Simulation summary

formula; symmetry; system; measured; theory; remark; volume per atom [Å3/atom]
GeSi2; Imma; 2 GPa; -; LDA; -; 20.1
Hf2TiSiC4; P3m1; -; -; WC; -; 13.7
AgScAu2Si2; Amm2; -; -; r²SCAN; -; 17.6
AlBiSe; P2_1/m; uniaxially strained by -1.2% along [010]; -; HSE06+D3(BJ); -; 27.3
CuSiO3; Pmma; under biaxial strain of +0.5% in the (001) plane; unstrained CuSiO3 (R-3): volume = 15.50 Å³/atom (diffraction); SevenNet-0+D3(BJ) (machine-learned potential); not the ground state; 11.4
kesterite Cu2ZnSnSe4; -; -; Cu2ZnSnSe4 (I-42m): volume = 22.93 Å³/atom (diffraction); r²SCAN; -; 23.1
Ag2Ga2STe3; C2; at 4.5 GPa; -; PET-MAD-S 1.6 (machine-learned potential); -; 25.6
MnSi2; P6_222; -; -; r2SCAN+rVV10; -; 11.4
PtNO2F6; Cmmm; -; -; r2SCAN+rVV10; -; 12.4
BaSn2; P63/mmc; -; BaSn2 (P-3m1): volume = 34.65 Å³/atom (293 K, diffraction); LDA; -; 34.0
BaPdZnGa; R3m; -; -; r2SCAN+SOC; -; 24.6
TiPdCuIn; F-43m; -; -; HSE06; -; 15.7